Calculated properties

| crystal | space group | experiment | theory | electrical resistivity at 300 K [μΩ·cm] |
|---|---|---|---|---|
| tetragonal YNi4P2 | P42/mnm | - | r²SCAN | 49.0 |
| orthorhombic TaPt3 | Pmmn | - | r²SCAN | 33.0 |
| tetragonal Sc2Mg2Ag | I4/mmm | - | r²SCAN | 31.0 |
| orthorhombic Ca2In | Pnma | - | r²SCAN | 110.0 |
| tetragonal La2IrPt3Al4 | P-4m2 | - | r²SCAN | 52.0 |
| CsCl-type ScPd | - | - | r²SCAN | 11.0 |
| tetragonal Fe2B | I4/mcm | resistivity = 38 μΩ cm (293 K) | GGA-PBEsol | 17.0 |
| PdAsSe | P213 | - | r²SCAN | 40.0 |
| cubic nickel | Fm-3m | resistivity = 6.84 μΩ cm (fcc, 293 K) | GGA-PBEsol | 1.7 |
| cubic Co7Pt | Fm-3m | - | GGA-PBEsol | 4.0 |
| face-centered cubic aluminum | - | resistivity = 2.65 μΩ cm (polycrystal, 293 K, handbook value) | r²SCAN | 2.2 |
| rhombohedral In3Te4 | R-3m | - | PBEsol + SOC | 54.0 |
| hexagonal ditungsten nitride | P63/mmc | W2N (β, Fm-3m): resistivity = 71 μΩ cm (298 K) | PBEsol + SOC | 24.0 |
| Nb4AlC3 MAX phase | - | resistivity = 75 μΩ cm (polycrystal, 295 K) | r²SCAN | 42.0 |
| YNi2GaSi | P4/nmm | - | r²SCAN | 22.0 |
| cubic Ni2TiIn | Fm-3m | - | r²SCAN | 55.0 |
| EuGe2-type strontium digermanide | - | - | r²SCAN | 56.0 |
| orthorhombic YRhGa | Pnma | - | r²SCAN | 48.0 |
| orthorhombic La3SnTe2 | Immm | - | r²SCAN | 28.0 |
| tetragonal LuAu4 | I4/m | - | r²SCAN | 11.0 |
| B2 MgAg | Pm-3m | resistivity = 4.873 μΩ cm | r²SCAN | 3.8 |
| tetragonal La2NiPt3Si4 | P-4m2 | - | PBEsol + SOC | 53.0 |
| tetragonal Hf2RhAu3 | P4mm | - | r²SCAN | 47.0 |
| cubic RuPdP | F-43m | - | r²SCAN | 5.3 |
| tetragonal BaZnIn2Sn | I4mm | - | r²SCAN | 32.0 |
| hexagonal Zr2NiAs2 | P63/mmc | - | r²SCAN | 41.0 |
| trigonal HfCu2P2 | P-3m1 | - | PBEsol + SOC | 20.0 |
| tetragonal Sc4TiN5 | I4/mmm | - | r²SCAN | 31.0 |
| hexagonal MnCoSi | P-62m | - | GGA-PBEsol | 55.0 |
| B11 TiAg | - | - | r²SCAN | 10.0 |
| titanium tin carbide MAX phase | - | - | PBEsol + SOC | 14.0 |
| cubic GdTl3 | Pm-3m | - | GGA-PBEsol | 19.0 |